First-principles data

compound & space group & system & functional & remark & result & lab value \\
\hline
NbTiGa6 & C2/m & - & PET-MAD-S 1.6 (machine-learned potential) & - & volume 15.5 Å³/atom & - \\
ordered Si$_{0.5}$Sn$_{0.5}$ & No. 187 & - & HSE06@PBE & - & calculated bandgap 0.74 eV & - \\
In2AgCu & P-6m2 & - & DFT (PBEsol) & - & Debye temperature from elastic wave velocities 171.4 K & - \\
Sb$_{2}$Se$_{2}$Te & No. 160 & - & PBE+D3(BJ) & - & volume 27.9 Å³/atom & volume = 28.79 Å³/atom (diffraction) \\
Hf$_{2}$SnS$_{3}$Se$_{3}$ & - & nanosheet, -1.5% biaxial strain in its plane & r2SCAN meta-GGA & - & calculated min. direct gap 1.247 eV & - \\
WSSe & R3m & at 2 GPa & PBE+D3(BJ) & without LO-TO splitting & ω$_{max}$(Γ) 419 cm-1 & WSSe (P3m1): highest zone-centre phonon = 422 cm⁻¹ (film, 1 layer, 10 K, Raman) \\
HfNb$_{2}$MoN$_{4}$ & No. 8 & +0.75% uniaxial strain along [001] & DFT (PBE) & - & unit-cell parameter a 12.30 angstrom; unit cell dimension b 2.982 angstrom; lattice parameter c 5.207 angstrom; density 9.909 g cm⁻³; mean NN distance 2.192 angstrom; d$_{min}$(Mo–first shell) 2.162 angstrom & - \\
TaNbMo2 & C2/m & - & BLYP & - & average DOS within approximately ±0.2 eV of the Fermi level 0.649 states/eV per atom; average band velocity magnitude at E$_{F}$ 6.999 10⁵ m/s & - \\
ZrGeSi$_{2}$O$_{8}$ & No. 10 & +1% biaxial strain in the (100) plane & PBE0@PBE & - & calculated min. direct gap 4.212 eV & - \\
ZrGe$_{2}$SiO$_{8}$ & No. 12 & - & DFT-LDA & - & volume 9.5 Å³/atom & - \\
GaSe & - & nanosheet & r2SCAN+D3(BJ) & - & conduction band minimum below the vacuum level 3.49 eV & - \\
Na$_{2}$HgO$_{2}$ & No. 139 & - & DFT-LDA & doubtful & directional harmonic mean hole mass ⟨1/m$_{h}$*⟩⁻¹ 1.714 mₑ & - \\
Ta$_{2}$O$_{5}$ & No. 65 & -0.8% uniaxial strain along [001] & PET-OMat-S+D3(BJ) (machine-learned potential) & - & elastic strain energy 2.003 meV per atom; uniaxial stress (+ tensile, − compressive) -5.764 GPa & - \\
NbTi$_{3}$Si$_{4}$ & No. 6 & - & DFT (PBEsol) & - & E$_{f}$ -0.81 eV per atom & - \\
W$_{2}$Re$_{2}$Se$_{7}$Te & No. 6 & - & PBE+D3(BJ) & - & average DOS within approximately ±0.4 eV of the Fermi level 0.370 states/eV per atom & - \\
K$_{2}$SeOF$_{4}$ & No. 63 & - & DFT (PBEsol) & - & calculated bandgap 5.08 eV & - \\